Simulation summary

AlAs2GaIn2P2 [Pmm2], periodic 1/1 multilayer; PBE; electron effective mass: 0.07 m_e
GeSiTaW [Pmm2], periodic 2/2 multilayer; PBE; density: 11.97 g/cm³; mean distance to the nearest neighbour: 2.595 Å; lattice constant a: 3.142 Å; lattice constant b: 15.18 Å; lattice constant c: 5.414 Å; mean distance from W to its 6 nearest neighbours: 2.567 Å
Mg2S3SeZn2 [Cm], periodic 4/4 multilayer; PBE0@PBE; calculated band gap: 4.07 eV
AlCuNi [P3m1]; PBEsol; volume: 12.1 Å³/atom
Ge3S2SeSnTe [Pm], periodic 2/2 multilayer; rev-vdW-DF2; hole mass (harmonic mean over directions): 0.713 m_e
ordered In0.5Ga0.5Sb [P-4m2], periodic 2/2 multilayer; PBE; density: 5.349 g/cm³; mean distance to the nearest neighbour: 2.768 Å; lattice constant a: 4.544 Å; lattice constant c: 12.87 Å; mean distance from In to its 4 nearest neighbours: 2.846 Å; mean distance from Ga to its 4 nearest neighbours: 2.724 Å
Co2HfSi [P4/mmm]; r²SCAN (remark: doubtful: it includes the strain energy of another functional's geometry); formation energy: -0.33 eV/atom
AgCu2Ni [I4/mmm]; SevenNet-0 (machine-learned potential); formation energy: 0.14 eV/atom
Bi2Te3, sheet, two layers, turned 180°, Te over Te; RPBE+D3; binding energy of the two layers: 0.157 J/m²
ordered NbMo1.5W1.5 [R-3m], periodic 1/1 multilayer; rSCAN; density of states within about 0.4 eV of the Fermi level: 0.460 states/eV per atom
BaSrPt2As2 [P-3m1], 1 + 1 superlattice; r²SCAN (remark: doubtful: it includes the strain energy of another functional's geometry); formation energy: -1.12 eV/atom
AsBrZn2, freestanding sheet, bilayer, 180° twist, Br on top of As; PBE+D3(BJ); calculated band gap: 0.00 eV
ordered Si0.5Ge0.5 [I-4m2], periodic 3/3 multilayer; GFN1-xTB (tight binding); calculated band gap: 0.29 eV [lab value: Si0.5Ge0.5 (alloy, amorphous): optical gap = 1.45 eV (film, hydrogenated a-Si,Ge:H, about 50 at.% Ge, glow discharge, Tauc plot)]
In2Ga2AsSb3 [Pmm2]; MACE-MPA-0+D3(BJ) (machine-learned potential); transverse speed of sound in a polycrystal: 1.933 km/s; elastic Debye temperature: 207.1 K
Ta3Ti [Cmmm]; PBE; volume: 18.0 Å³/atom
Pd2Cu2InSnBi2 [P3m1], 1 + 1 superlattice; PET-MAD-S 1.6 (machine-learned potential); elastic constant C44: 38.67 GPa; Poisson's ratio (Hill average): 0.370; longitudinal speed of sound in a polycrystal: 3.452 km/s; transverse speed of sound in a polycrystal: 1.566 km/s; elastic Debye temperature: 191.9 K
WTe2, sheet, two layers, turned 180°, Te over a hollow; LDA; ionization potential: 4.24 eV
ClZr, freestanding sheet, bilayer, 0° twist, Cl atop Zr; LDA; work function: 4.06 eV
CdMgS4Zn2 [P3m1], periodic 1/1 multilayer; LDA; formation energy: -0.96 eV/atom
Hg4SSe2Te [P3m1], periodic 1/1 multilayer; HSE06; calculated band gap: 0.00 eV
C, freestanding sheet, bilayer, parallel stacking, C over C; r2SCAN+rVV10; lattice constant a: 2.457 Å; mean distance to the nearest neighbour: 1.419 Å; height between the outermost atoms: 3.597 Å; spacing of the two layers' centres: 3.597 Å
Hg2SSe2TeZn2 [P3m1], periodic 2/2 multilayer; PET-OMat-S+D3(BJ) (machine-learned potential); formation energy: -0.34 eV/atom
BiSbSe2Te, freestanding sheet, bilayer, 180° twist, Se on top of Se; PET-MAD-S 1.6+D3(BJ) (machine-learned potential); binding energy of the two layers: 0.176 J/m²
GeS4Sb2, freestanding sheet; rev-vdW-DF2 (remark: doubtful); electron affinity: 6.10 eV
V2CAs [P63/mmc]; WC; density of states within about 0.4 eV of the Fermi level: 0.580 states/eV per atom
CdHgS2Se2Zn2 [P3m1], periodic 1/1 multilayer; PBEsol (remark: doubtful); mean electronic relative permittivity: 8.394; long-wavelength refractive index (mean over directions): 2.897
2H-CuInO2 [P63/mmc]; LDA; volume: 13.4 Å³/atom [lab value: CuInO2 (R-3m): volume = 13.60 Å³/atom (diffraction)]
Mg2ZnCdTe4 [P-4m2], 1 + 1 superlattice; PET-MAD-S 1.6+D3(BJ) (machine-learned potential); elastic constant C44: 20.56 GPa; Poisson's ratio (Hill average): 0.332; longitudinal speed of sound in a polycrystal: 3.565 km/s; transverse speed of sound in a polycrystal: 1.788 km/s; elastic Debye temperature: 188.0 K
MoSSe2TeV [P3m1], periodic 1/1 multilayer; LDA (remark: doubtful: it includes the strain energy of another functional's geometry); formation energy: -0.66 eV/atom
KLaSb [Imm2]; PBEsol; density of states within about 0.4 eV of the Fermi level: 0.658 states/eV per atom
TaSe2, sheet, two layers, turned 180°, Se over a hollow; PBE+D3(BJ); work function: 5.40 eV
CHf2Mo2N3 [P3m1]; MACE-MPA-0 (machine-learned potential); volume: 11.3 Å³/atom